Computed values

gadolinium ditelluride (GdTe2) in P4/nmm / PBEsol+SOC / total magnetic moment per atom: 2.29 μB per atom
Co2 Ni1 Ru1 in Cm, +2.25% shear strain between [100] and [010] / LDA / total magnetic moment per atom: 0.53 μB per atom
manganese(II) oxide (MnO) in Cm / HSE06 / total magnetic moment per atom: 0.00 μB per atom
Co3 Fe1 in P4/mmm / LDA / total magnetic moment per atom: 1.90 μB per atom
Co2AlSi in Fm-3m, spins ferromagnetic / GGA-PBEsol / total magnetic moment per atom: 0.28 μB per atom
As2 Co1 La1 in P4/nmm / GGA-PBEsol / total magnetic moment per atom: 0.08 μB per atom
Pu4CeCo3 in I4/mcm / AM05 (remark: doubtful) / total magnetic moment per atom: 2.47 μB per atom
mercury chromite (HgCr2O4) in I4_1/amd / HSE06 / total magnetic moment per atom: 0.00 μB per atom
CsErO2 in R-3m, on the lattice of CsScO2 / r²SCAN / total magnetic moment per atom: 0.75 μB per atom
MnFe3PtCo in Pmm2, on the lattice of MnFe3PtPd / r²SCAN / total magnetic moment per atom: 2.47 μB per atom
rhombohedral samarium oxyfluoride / SOGGA / total magnetic moment per atom: 1.67 μB per atom
Al3 Fe4 in I4/mmm / HLE17 / total magnetic moment per atom: 1.29 μB per atom
HfVNi4Si4 in Cmmm, on the lattice of HfZrNi4Si4 / r²SCAN / total magnetic moment per atom: 0.19 μB per atom
Cr1 Hg3 in I4/mmm / GGA-PBEsol (remark: not the ground state) / total magnetic moment per atom: 0.00 μB per atom
Ce1 Pt2 Zn3 in P6/mmm / PBEsol+SOC / total magnetic moment per atom: 0.05 μB per atom
potassium oxopentachloromolybdate(V) (K2MoOCl5) in I4mm, -3% uniaxial strain along [100] / r²SCAN / total magnetic moment per atom: 0.11 μB per atom
Pt1 Se6 Sn1 V1 in Cm, spins ferromagnetic / r2SCAN+D3(BJ) / total magnetic moment per atom: 0.15 μB per atom
Cr1 N4 Nb1 V2 in C2/m / PBEsol+SOC / total magnetic moment per atom: 0.33 μB per atom
Al3 Cu1 Pr1 in I4mm / HSE06 / total magnetic moment per atom: 0.42 μB per atom
Fe1 Ir8 in I4/mmm / r2SCAN+rVV10 / total magnetic moment per atom: 0.22 μB per atom
CoPt in Pmma, at 20 GPa / PBEsol+SOC / total magnetic moment per atom: 1.09 μB per atom; vs observed: CoPt (P4/mmm) at ambient pressure: saturation moment per atom 1.2 μB (magnetization)
Fe7Pd2 in P-3m1, on the lattice of Fe7Co2 / SOGGA11 / total magnetic moment per atom: 2.14 μB per atom
Cu4 La1 Mg2 Sm1 in P-6m2, -1% uniaxial strain along [0001] / HSE06 / total magnetic moment per atom: 0.77 μB per atom
Cr1 Ga1 In1 O6 Sc1 in R3 / mBEEF / total magnetic moment per atom: 0.30 μB per atom